Computed values

Within DFT-PBE, a TaRuN(100) slab (space group P4/nmm, tetragonal) (film 7.6 angstroms in thickness) is found to have an average nearest-neighbor distance of 2.125 Å, a vertical distance between the film's topmost and bottommost nuclei of 6.091 Å and a separation of the closest pair of atoms of 1.955 Å.

Pd4TeSe7 (space group P3m1, trigonal) was studied in PET-OMAD-S (machine-learned potential), where its V/N equals 19.7 Å3/atom.

Within rev-vdW-DF2, neutral antisite W on the Mo sublattice (site 2 of 2) in WMo3Te8 (space group Imm2, orthorhombic) (24-atom cell, chemical potentials of the pure elements) is found to have a formation energy of 0.62 eV.

Within PBE+D3(BJ), Ge replacing Sb (5-fold site) in Sb2Se3 (space group Pnma, orthorhombic) (on 1 of 16 sublattice sites) is found to have a cell parameter a of 11.84 Å, a lattice constant b of 3.967 Å, a lattice constant c of 11.18 Å, an average nearest-neighbor distance at the 5-coordinate dopant site of 2.848 Å and an atomic volume change ΔΩ/Ω_0 of -0.332 %.

Within DFT-PBEsol, a CdO(001) slab (space group Fm-3m, cubic) (film 11.7 angstroms in thickness) is found to have an average DOS within approximately ±0.2 eV of the Fermi level of 0.059 states/eV per atom.

Within PET-MAD-S 1.6 (machine-learned potential), a BaCdAsF(100) slab (space group P4/nmm, tetragonal) (film 6.6 angstroms in thickness) is found to have a specific surface energy of 0.71 J/m².

Within CHGNet 0.3.0 (machine-learned potential), RuFe (space group Pm-3m, cubic) is found to have a V/N of 12.8 Å3/atom.

Within DFT-PBE, C replacing N (next to 3 Si) in Hf3Si3N8 (space group R3, rhombohedral) (12.5% C doping) is found to have a total magnetization of the cell of 1 μB and a largest single-site spin moment (m_max) of 0.423 μB.

a HfNbC2(11-20) slab (space group P-6m2, hexagonal) (film 9.6 angstroms in thickness) was studied in DFT-PBEsol, where its average DOS within approximately ±0.2 eV of the Fermi level equals 0.627 states/eV per atom.

A (110)-oriented slab of InP (≈10 Å thick, P → N substitution at the outermost P sites) was studied in AM05, where its CBM depth below vacuum equals 4.55 eV.

A neutral native Ge interstitial in Ge3Si (space group P3m1, trigonal) (germanium-rich, 36 atoms/cell) was studied in DFT-r2SCAN (remark: doubtful: it includes the strain energy of another functional's geometry), where its formation energy equals 3.70 eV.

a CuAuSn(001) slab (space group I4/mmm, tetragonal) (film 19.4 angstroms in thickness) was studied in MACE-MPA-0 (machine-learned potential), where its specific surface energy equals 0.51 J/m².

Within DFT (LDA), the (10-10) surface of PtCuSn2 (space group P-3m1) (7.0 Å film) (remark: doubtful: the k-mesh, or the interpolation on it, may be too coarse) is found to have an average DOS within approximately ±0.2 eV of the Fermi level of 0.453 states/eV per atom.

SrCaAu4O8 (space group I-4, tetragonal) was studied in MACE-MPA-0 (machine-learned potential), where its formation energy equals -1.20 eV/atom.

Ge replacing Si in FeSi-type CoSi (on 1 of 16 sublattice sites) was studied in LAK (remark: doubtful: it includes the strain energy of another functional's geometry), where its substitution energy equals 1.01 eV.

Within HSE06@PBE, the (001) surface of Ge2Si3 (space group C2/m) (16.0 Å film, hydrogen-capped) is found to have a computed direct band gap of 1.649 eV.

Within PET-OMat-S (machine-learned potential), neutral interstitial N in PdNiSi2 (space group Pmn21, orthorhombic) (32-atom cell, chemical potentials of the pure elements) is found to have a formation energy of 1.08 eV.

Within DFT-PBEsol, the (11-20) surface of CaCdAsBr (space group P-6m2) (7.2 Å film) is found to have an ionization potential (IP) of 4.46 eV.

Within DFT-r2SCAN, a free-standing 2D crystal of TaSnSe4 (space group P2/m, monoclinic) (2-layer-thick film) is found to have an average DOS within approximately ±0.2 eV of the Fermi level of 0.381 states/eV per atom.

Within DFT-PBE, the (11-20) surface of Mg2CdZnO4 (space group P3m1) (5.0 Å film) (remark: doubtful: it includes the strain energy of another functional's geometry) is found to have a specific surface energy of 1.01 J/m².

Within DFT-PBEsol, a KI(001) slab (space group Fm-3m, cubic) (film 17.5 angstroms in thickness) is found to have a CBM depth below vacuum of 1.75 eV. In the lab, KI (Fm-3m) shows an electron affinity of 1.1 eV.

The (010) surface of AgCuS (space group Cmcm) (13.4 Å film) was studied in DFT (LDA), where its CBM depth below vacuum equals 4.84 eV.

The (0001) surface of karelianite (V2O3) (film 4.7 angstroms in thickness) was studied in PBEsol+U (remark: doubtful: the result may owe much to the strain of another method's geometry), where its magnetic moment equals 0.80 μB/atom.

TiSi3O8 (space group Immm, orthorhombic) was studied in DFT-PBEsol, where its cell parameter a equals 5.516 Å, its lattice constant b equals 6.027 Å and its lattice constant c equals 6.135 Å.

Within DFT-PBE, a (001) film of Fe (about 10 Å thick) is found to have a computed energy gap of 0.00 eV.

Within DFT-PBEsol, a hcp Pb(0001) slab (space group P63/mmc, hexagonal) (film 8.7 angstroms in thickness) is found to have an E_vac − E_F of 4.16 eV. In experiments on Pb (Fm-3m), the work function is 4 eV (approximate value).

A sheet of In4Se3S (space group Pm) (1 layer) was studied in PBEsol+D3(BJ), where its electron effective mass equals 0.19 m_e.

a W2Mo3(100) slab (space group C2/m, monoclinic) (film 12.9 angstroms in thickness) was studied in DFT-r2SCAN, where its average DOS within approximately ±0.2 eV of the Fermi level equals 0.691 states/eV per atom.

2H-WSe2 (ε_biaxial = +2.4%, strain plane (0001)) was studied in PBE0 (remark: doubtful: the step to a band edge, which was taken from another method's bands, may not hold here), where its computed largest E_g near the Fermi energy equals 2.038 eV and its computed HOMO-LUMO energy gap ΔE_HL equals 2.038 eV. Measurements on WSe2 (P63/mmc) find a band gap of 1.2 eV (n-type).

Within PET-MAD-S 1.6 (machine-learned potential), Nb2AsN (space group Pc, monoclinic) is found to have a formation energy of -0.64 eV/atom.

fcc Au was studied in MACE-MPA-0 (machine-learned potential), where its VRH shear modulus G equals 19.48 GPa, its aggregate Young's modulus Y (VRH) equals 55.75 GPa, its C11 equals 151.0 GPa, its C12 equals 127.2 GPa and its C44 equals 27.16 GPa. In experiments on it, the shear modulus is 27 GPa, the Young's modulus is 79 GPa (fcc, 293 K, annealed), the C11 is 186 GPa (fcc, single crystal, 298 K), the C12 is 157 GPa (single crystal, 298 K, adiabatic) and the C44 is 42 GPa (fcc, 298 K).

a Hf4C3N(11-20) slab (space group R-3m, rhombohedral) (film 6.6 angstroms in thickness) was studied in DFT-r2SCAN (remark: doubtful: it includes the strain energy of another functional's geometry), where its specific surface energy equals 3.57 J/m².